LiGe2N3 [Cmc2_1] | HSEsol | calculated band gap: 4.30 eV; vs observed: band gap = 4.16 eV
Mo2Se3Te [P3m1], -2.25% biaxial strain in the (0001) plane | HSE06@PBE | calculated lowest direct band-gap energy E_dir: 1.628 eV; vs observed: Mo2Se3Te (alloy, P63/mmc): optical gap = 1.42 eV (1 layer, photoluminescence peak)
Mo2W2S3Se5 [P3m1] | PBEsol | calculated lowest direct band-gap energy E_dir: 1.123 eV
ZrSn4S8Se2 [P3m1], +1.5% biaxial strain in the (0001) plane, other dimensions held | PBE+D3(BJ) (remark: doubtful) | directionally averaged hole effective mass (harmonic mean): 0.721 m_e
MnC2O6 [P2_1/c], under biaxial strain of -2.4% in the (001) plane | r2SCAN+D3(BJ) | atomic volume: 13.0 Å3/atom; vs observed: unstrained MnC2O6 (C2/c): volume = 14.68 Å³/atom (diffraction)
Ti2RuFeO6 [R3] | PBE | calculated band gap: 0.00 eV
Sc4GaN5 [R-3m] | PBE+rVV10L | directionally averaged hole effective mass (harmonic mean): 0.627 m_e
HfSF2 [P4/mmm] | PET-OMAD-S (machine-learned potential) | Voigt–Reuss–Hill shear modulus: 46.40 GPa | isotropic Young's modulus in the Voigt–Reuss–Hill (VRH) scheme: 120.5 GPa | elastic stiffness constant C11: 239.2 GPa | elastic stiffness constant C12: 12.02 GPa | elastic stiffness constant C13: 15.55 GPa | elastic stiffness constant C33: 349.9 GPa